Computed values

DFT-PBEsol gives Al₃NO₃ in R3̄m (remark: without LO-TO splitting) a highest phonon wavenumber at q = 0 (without LO–TO splitting) of 862 cm^-1. DFT-PBE gives SnP₃ in R3̄m (+4.5% [0001] uniaxial strain, lateral dimensions fixed) (remark: without LO-TO splitting) a highest phonon wavenumber at q = 0 (without LO–TO splitting) of 397 cm^-1. SevenNet-0 (machine-learned potential) predicts that InAlMgO4 in R3m (remark: without LO-TO splitting) has a highest phonon wavenumber at q = 0 (without LO–TO splitting) of 669 cm^-1. SevenNet-l3i5+D3(BJ) (machine-learned potential) gives rhombohedral MoS₂ (ε_biax = -1.5% in the (0001) plane) (remark: without LO-TO splitting) a highest phonon wavenumber at q = 0 (without LO–TO splitting) of 463 cm^-1. As measured, unstrained MoS2 (P63/mmc) has a highest zone-centre phonon of 470 cm⁻¹ (300 K, infrared reflectivity). bond-order (force field) gives Cd₂ZnTe₃ in Imm2 ([001] axis strained uniaxially by -0.75%) (remark: without LO-TO splitting) a highest phonon wavenumber at q = 0 (without LO–TO splitting) of 234 cm^-1. RPBE gives rock-salt ScSb in Fm3̄m (remark: without LO-TO splitting) a highest phonon wavenumber at q = 0 (without LO–TO splitting) of 198 cm^-1. DFT-PBEsol gives Cd₃ZnS₃Se in R3m (ε_biax = +2.4% in the (101̄0) plane) (remark: without LO-TO splitting) a highest phonon wavenumber at q = 0 (without LO–TO splitting) of 281 cm^-1. DFT-PBEsol predicts that BaNa2S2 in P-3m1 (remark: without LO-TO splitting) has a highest phonon wavenumber at q = 0 (without LO–TO splitting) of 219 cm^-1. DFT-PBE predicts that LuTaS₄ in P4̄m2 (remark: without LO-TO splitting) has a highest phonon wavenumber at q = 0 (without LO–TO splitting) of 367 cm^-1. MACE-MPA-0 (machine-learned potential) gives GaInO3 in P63/mmc (remark: without LO-TO splitting) a highest phonon wavenumber at q = 0 (without LO–TO splitting) of 615 cm^-1. PET-MAD-S 1.6 (machine-learned potential) gives an atomically thin sheet of TiS₂ (remark: without LO-TO splitting) a highest phonon wavenumber at q = 0 (without LO–TO splitting) of 402 cm^-1. DFT-PBEsol predicts that AlYO₃ in P3m1 (4 GPa) (remark: without LO-TO splitting) has a highest phonon wavenumber at q = 0 (without LO–TO splitting) of 721 cm^-1. DFT-PBE gives InBAsSb in R3m (remark: without LO-TO splitting) a highest phonon wavenumber at q = 0 (without LO–TO splitting) of 581 cm^-1. PET-OMat-S (machine-learned potential) predicts that PdCo₂Ni in P2₁/m (remark: without LO-TO splitting) has a highest phonon wavenumber at q = 0 (without LO–TO splitting) of 277 cm^-1. WC gives CdHgSe2 in P-4m2 (+1% biaxial strain in the (001) plane) (remark: without LO-TO splitting) a highest phonon wavenumber at q = 0 (without LO–TO splitting) of 188 cm^-1. GFN1-xTB (tight binding) gives Ge₉Si in I4̄m2 (remark: without LO-TO splitting) a highest phonon wavenumber at q = 0 (without LO–TO splitting) of 311 cm^-1. DFT-PBEsol gives InGaZnO₄ in R3m (ε_biax = -1.2% in the (0001) plane) (remark: without LO-TO splitting) a highest phonon wavenumber at q = 0 (without LO–TO splitting) of 626 cm^-1. MACE-MPA-0 (machine-learned potential) predicts that Mg₃ZnO₄ in Cmmm (ε_biax = -1% in the (001) plane) (remark: without LO-TO splitting) has a highest phonon wavenumber at q = 0 (without LO–TO splitting) of 544 cm^-1. MEAM (force field) gives osbornite (TiN) ([110] axis strained uniaxially by +1.5%) (remark: without LO-TO splitting) a highest phonon wavenumber at q = 0 (without LO–TO splitting) of 485 cm^-1. SevenNet-0 (machine-learned potential) gives Mg₂HfZrO₆ in I4/m (remark: without LO-TO splitting) a highest phonon wavenumber at q = 0 (without LO–TO splitting) of 895 cm^-1. DFT-PBEsol predicts that Pb₂ZrTiO₆ in Pmm2 (remark: without LO-TO splitting) has a highest phonon wavenumber at q = 0 (without LO–TO splitting) of 714 cm^-1. PET-OMat-S (machine-learned potential) predicts that Al₄PAs₂Sb in Amm2 (remark: without LO-TO splitting) has a highest phonon wavenumber at q = 0 (without LO–TO splitting) of 380 cm^-1. AIREBO (force field) gives diamond (C) (ε_biax = +2% in the (001) plane, all other strains zero) (remark: without LO-TO splitting) a highest phonon wavenumber at q = 0 (without LO–TO splitting) of 1577 cm^-1. In experiments on unstrained C (diamond, Fd-3m), the highest zone-centre phonon is 1332 cm⁻¹ (single crystal, Raman). DFT-PBEsol gives SnBi in Fm-3m (remark: without LO-TO splitting) a highest phonon wavenumber at q = 0 (without LO–TO splitting) of 83 cm^-1. SevenNet-0 (machine-learned potential) gives Cd2SbBr in P3m1 (remark: without LO-TO splitting) a highest phonon wavenumber at q = 0 (without LO–TO splitting) of 177 cm^-1. PET-MAD-S 1.6 (machine-learned potential) predicts that In₄PSb₃ in Cm (remark: without LO-TO splitting) has a highest phonon wavenumber at q = 0 (without LO–TO splitting) of 293 cm^-1. DFT-PBEsol gives γ-CuI in F-43m (remark: without LO-TO splitting) a highest phonon wavenumber at q = 0 (without LO–TO splitting) of 146 cm^-1. Measurements on it find a highest zone-centre phonon of 133.3 cm⁻¹ (zinc blende (gamma), single crystal, 10 K, first-order Raman scattering). SCAN gives zinc-blende HgSe (remark: without LO-TO splitting) a highest phonon wavenumber at q = 0 (without LO–TO splitting) of 105 cm^-1. In the lab, HgSe (F-43m) shows a highest zone-centre phonon of 133 cm⁻¹ (90 K, Raman scattering). DFT-PBEsol predicts that cotunnite-type BaCl₂ (ε_biax = +0.75% in the (100) plane) (remark: without LO-TO splitting) has a highest phonon wavenumber at q = 0 (without LO–TO splitting) of 201 cm^-1. Stillinger-Weber (force field) predicts that Zn₂CdHgS₄ in P4̄2m (remark: without LO-TO splitting) has a highest phonon wavenumber at q = 0 (without LO–TO splitting) of 445 cm^-1. DFT-PBEsol gives HfZrS₂Se₂ in C2 (remark: without LO-TO splitting) a highest phonon wavenumber at q = 0 (without LO–TO splitting) of 376 cm^-1. DFT (LDA) predicts that 1T-TiSe₂ in P3̄m1 (ε_biax = -1.6% in the (0001) plane) (remark: without LO-TO splitting) has a highest phonon wavenumber at q = 0 (without LO–TO splitting) of 324 cm^-1.